First-principles data

LiAuS in No. 67 by SevenNet-0+D3(BJ) (machine-learned potential) → volume 18 Å³/atom; vs expt.: LiAuS (Fddd): volume 18.69 Å³/atom (153 K, diffraction)